First-principles data

Crystal & Space group & System & Theory & Remark & Result & experiment \\
\hline
BaSrCaSiCl$_2$ & Imm2 & - & r²SCAN & - & ω$_{max}$(Γ) of the simulation cell 283.6 cm^-1; mixing enthalpy with respect to Immm Ba$_2$SrSiCl$_2$ and Immm SrCa$_2$SiCl$_2$ 18.58 meV per atom & - \\
Cs$_4$AuHCl$_2$ & P2/m & - & LAK & - & electron effective mass m* 0.50 m_e & - \\
eta-Hf3N2 & R-3m & - & r²SCAN & doubtful: two programs disagree under PBEsol & E$_{form}$ -1.6 eV per atom & - \\
WC-type ZrS & P-6m2 & - & TM & - & calculated energy band gap 0.0 eV & ZrS (NaCl type, Fm-3m): band gap = 0 eV (a metal, no gap) \\
W$_2$SSe$_3$ & P3m1 & - & vdW-DF2 & - & calculated energy band gap 0.7 eV & - \\
CrS$_2$ & Pa-3 & - & TM & - & total magnetic moment per atom 0.7 μB per atom & - \\
Sc$_4$TiVPd$_6$ & C2/m & - & r²SCAN & doubtful & average volume per atom 17 Å³ per atom & - \\
LaIn$_2$NC$_2$ & P-3m1 & - & WC & without LO-TO splitting & highest optical phonon frequency at Γ 446 cm^-1 & - \\
InGa2 & R-3m & - & OFR2 & - & E$_{form}$ 0.1 eV per atom & - \\
RhAl$_2$In & I-4m2 & - & HSE06 & - & E$_{form}$ -0.4 eV per atom & - \\
Au$_3$Tl$_2$InO$_6$ & C2/m & - & TASK & - & DOS near E$_F$ (about ±0.4 eV) 0.209 states/eV per atom & - \\
Ba2Al3GaTe8 & P-42m & - & HSE06 & - & average volume per atom 36 Å³ per atom & - \\
SrBi$_2$S$_4$ & R-3m & - & r2SCAN+rVV10 & without LO-TO splitting & highest optical phonon frequency at Γ 270 cm^-1 & - \\
WSnO4 & Pnna & +2.25% biaxial strain in the (100) plane & r²SCAN & - & wavenumber of the lowest-lying optical phonon at the Brillouin zone centre (negative if imaginary) -49.10 cm^-1 & - \\
InSnSb & P3m1 & - & HSE06 & - & bulk elastic modulus 34 GPa & - \\
In & I4/mmm & +1.5% biaxial strain in the (100) plane & HISS & - & calculated energy band gap 0.0 eV & unstrained In (I4/mmm): band gap = 0 eV (a metal, no gap) \\
In$_3$AlAs$_2$Sb$_2$ & P3m1 & -2% [0001] uniaxial strain & r²SCAN & - & strain energy 3.780 meV per atom; uniaxial stress (+ tensile, − compressive) -1.984 GPa & - \\
Hg$_2$SnGeP$_4$ & I-4 & with the lattice vectors of Hg$_2$SnSiP$_4$ & r²SCAN & - & mean NN distance 2.400 Å; ⟨d⟩ from the Ge site to its 4 NNs 2.324 Å & - \\
Ir2PdGa3 & P4/mmm & +4.5% shear strain between [100] and [001] & MACE-MPA-0 (machine-learned potential) & without LO-TO splitting & highest optical phonon frequency at Γ 213 cm^-1 & - \\
ζ′-Au$_5$Sn & - & - & MACE-MPA-0 (machine-learned potential) & - & average volume per atom 19 Å³ per atom & volume = 17.88 Å³/atom (diffraction) \\
Zr$_5$Mo & C2/m & +1.2% equibiaxial strain in (001) & PET-OMat-S (machine-learned potential) & - & wavenumber of the lowest-lying optical phonon at the Brillouin zone centre (negative if imaginary) 42.70 cm^-1 & - \\
Mo$_6$PtCu & Pm-3 & - & PBEsol & - & density 11.68 g/cm3; mean NN distance 2.502 Å; lattice constant a 4.913 Å; ⟨d⟩ from the Cu site to its 12 NNs 2.739 Å & - \\
TiSiO4 & Cmmm & - & revTPSS & - & E$_{form}$ -2.8 eV per atom & - \\
KH$_2$N & P2$_1$/m & - & WC & - & calculated E$_g$^dir 2.294 eV & - \\